{"compound": "orthorhombic LaFe2AsN", "space_group": "Cmcm", "method": "MACE-MPA-0 (machine-learned potential)", "volume [Å3/atom]": 14.5}
{"compound": "tetragonal B2AsSb", "space_group": "P-4m2", "method": "DFT (r2SCAN)", "volume [Å3/atom]": 15.9}
{"compound": "PtRu5", "space_group": "Pmmm", "method": "PET-OMat-S (machine-learned potential)", "volume [Å3/atom]": 14.1}
{"compound": "tetragonal HfMoO5", "space_group": "I4mm", "method": "DFT-PBE", "volume [Å3/atom]": 19.5}
{"compound": "B1 CdTe", "method": "DFT-PBEsol", "volume [Å3/atom]": 26.8, "measured": "CdTe (F-43m): volume 34.01 Å³/atom (diffraction)"}
{"compound": "monoclinic TaVSe5", "space_group": "Pm", "method": "PET-MAD-S 1.6+D3(BJ) (machine-learned potential)", "volume [Å3/atom]": 26.9}
{"compound": "orthorhombic Cu3Se2", "space_group": "Cmm2", "method": "PET-MAD-S 1.6 (machine-learned potential)", "volume [Å3/atom]": 17.3, "measured": "Cu3Se2 (P-421m): volume 17.56 Å³/atom (diffraction)"}
{"compound": "Ba2TiMnO6", "space_group": "Fm-3m", "method": "SevenNet-l3i5 (machine-learned potential)", "remark": "not the ground state", "volume [Å3/atom]": 12.9}
{"compound": "beta-GeTe", "method": "DFT-PBE", "volume [Å3/atom]": 27.2, "measured": "volume 27.16 Å³/atom (diffraction)"}
{"compound": "trigonal Ga3PSb2", "space_group": "P3m1", "method": "PET-OMAD-S (machine-learned potential)", "volume [Å3/atom]": 25.5}
{"compound": "orthorhombic BaSrTi2O6", "space_group": "Imm2", "method": "DFT-PBEsol", "volume [Å3/atom]": 12.3}
{"compound": "MnIrSi", "space_group": "Pnma", "method": "DFT-PBEsol", "volume [Å3/atom]": 13.5}
{"compound": "rhombohedral CdSn2As2", "space_group": "R-3m", "method": "DFT-PBEsol", "volume [Å3/atom]": 24.0}
{"compound": "rhombohedral TiMo4", "space_group": "R-3m", "system": "external pressure of 4 GPa", "method": "PET-OMat-S (machine-learned potential)", "volume [Å3/atom]": 16.0}
{"compound": "orthorhombic Ag11CuSn4", "space_group": "Fmm2", "system": "(010)-plane biaxial strain: -1.5%", "method": "PET-OMAD-S (machine-learned potential)", "volume [Å3/atom]": 17.6}
{"compound": "CuZr", "space_group": "Pm-3m", "system": "-2% biaxial strain in the (111) plane", "method": "PET-OMat-S (machine-learned potential)", "volume [Å3/atom]": 17.1}
{"compound": "WP", "space_group": "P63mc", "method": "DFT-PBE", "volume [Å3/atom]": 16.4, "measured": "WP (Pnma): volume 14.39 Å³/atom (diffraction)"}
{"compound": "tetragonal KLaSn2O6", "space_group": "P4/mmm", "system": "(001)-plane biaxial strain: +0.8%", "method": "PET-OMat-S (machine-learned potential)", "volume [Å3/atom]": 14.0}
{"compound": "bronze-phase TiO2", "system": "uniaxially strained by -2% along [010]", "method": "DFT-PBEsol", "volume [Å3/atom]": 11.8, "measured": "unstrained TiO2 (P42/mnm): volume 10.40 Å³/atom (diffraction)"}
{"compound": "β-Mg3As2", "space_group": "P-3m1", "method": "DFT-PBEsol", "volume [Å3/atom]": 21.0, "measured": "Mg3As2 (Pn-3m): volume 22.70 Å³/atom (diffraction)"}
{"compound": "triclinic In4NPAs2", "space_group": "P1", "system": "Cm-ordered, unlike-pair fraction 54%", "method": "PET-OMat-S (machine-learned potential)", "volume [Å3/atom]": 24.9}
{"compound": "cubic TiPtAl2", "space_group": "Fm-3m", "method": "PET-OMat-S (machine-learned potential)", "volume [Å3/atom]": 15.2}
{"compound": "TiCoSi", "space_group": "P-62m", "system": "-1% uniaxial strain along [1-100]", "method": "PET-OMat-S (machine-learned potential)", "volume [Å3/atom]": 12.9}
{"compound": "monoclinic WMo3S4Se4", "space_group": "Pm", "system": "(001)-plane biaxial strain: +2%", "method": "GFN1-xTB (tight binding)", "remark": "doubtful: it relaxed to a cell whose proportions differ from the given one's by over 8%", "volume [Å3/atom]": 19.2}